crystal & space group & system & functional & result & experiment \\
\hline
cubic perovskite MgRbF3 & Pm-3m & - & DFT-PBE & unit-cell parameter a 4.129 angstrom; mass per unit volume 3.933 g/cm³; avg. NN distance rNN 2.236 angstrom; mean separation ⟨d⟩ between magnesium and its 6 closest neighbors 2.065 angstrom & - \\
Ti5HfN6 & P2/m, No. 10 & substitutional Pb on the Ti site (site 3 of 3), x_Pb = 10% & DFT-PBEsol & unit-cell parameter a 5.357 angstrom; lattice parameter b 3.086 angstrom; c-axis length 7.461 angstrom; avg. dopant–NN distance (6 neighbors) 2.354 angstrom; relative change in volume per atom 6.161 % & - \\
Ge4SSe2Te & Pm, No. 6 & substitutional Sb on the Se site (site 1 of 2), on 1 of 8 sublattice sites & rVV10 & unit-cell parameter a 4.520 angstrom; lattice parameter b 3.974 angstrom; c-axis length 11.53 angstrom; avg. dopant–NN distance (3 neighbors) 2.811 angstrom; relative change in volume per atom 0.824 % & - \\
Al2CdS4 & I41/amd, No. 141 & substitutional In on the Cd site, on 1 of 4 sublattice sites & DFT-PBEsol & unit-cell parameter a 7.289 angstrom; c-axis length 10.23 angstrom; avg. dopant–NN distance (4 neighbors) 2.512 angstrom; relative change in volume per atom 0.818 % & - \\
Al2GaSr2Ge & Pmm2, No. 25 & substitutional Zn on the Ga site, on 1 of 4 sublattice sites & DFT-PBEsol & unit-cell parameter a 4.346 angstrom; lattice parameter b 4.696 angstrom; c-axis length 7.528 angstrom; avg. dopant–NN distance (3 neighbors) 2.467 angstrom; relative change in volume per atom -0.025 % & - \\
Ruddlesden-Popper MnSr2O4 & - & - & DFT-r2SCAN & unit-cell parameter a 3.787 angstrom; c-axis length 12.52 angstrom & a = 3.79, c = 12.43 Å (K2MgF4 type) \\
Ru2B3 & P63/mmc & - & DFT-PBEsol & unit-cell parameter a 2.891 angstrom; c-axis length 12.75 angstrom; mass per unit volume 8.439 g/cm³; avg. NN distance rNN 2.044 angstrom; minimum nearest-neighbour distance 1.844 angstrom & a = 2.905, c = 12.812 Å (diffraction), density = 8.32 g/cm³ (hexagonal, theoretical density) \\
filled skutterudite Fe4NaSb12 & - & - & DFT-PBEsol & unit-cell parameter a 9.074 angstrom & a = 9.176 Å (skutterudite) \\
ZrHfSrBaO6 & I-4, No. 82 & substitutional Sb on the Zr site, on 1 of 4 sublattice sites & DFT-PBE & unit-cell parameter a 5.876 angstrom; c-axis length 8.431 angstrom; avg. dopant–NN distance (6 neighbors) 2.148 angstrom; relative change in volume per atom 0.458 % & - \\
Ti2BaSrO6 & P4/mmm, No. 123 & - & DFT-PBEsol & unit-cell parameter a 3.931 angstrom; c-axis length 7.858 angstrom; mass per unit volume 5.697 g/cm³; avg. NN distance rNN 2.117 angstrom; mean separation ⟨d⟩ between strontium and its 12 closest neighbors 2.751 angstrom & - \\
Pt5S2Se8 & P1, No. 1 & substitutional Bi on the Pt site (site 1 of 5), on 1 of 10 sublattice sites & rVV10 & unit-cell parameter a 3.809 angstrom; lattice parameter b 5.232 angstrom; c-axis length 16.63 angstrom; avg. dopant–NN distance (6 neighbors) 2.851 angstrom; relative change in volume per atom 3.169 % & - \\
InCu2ScO4 & P-3m1, No. 164 & substitutional Zn on the Cu site, x_Zn = 25% & DFT-PBE & unit-cell parameter a 3.286 angstrom; c-axis length 11.79 angstrom; avg. dopant–NN distance (2 neighbors) 1.990 angstrom; relative change in volume per atom 1.315 % & - \\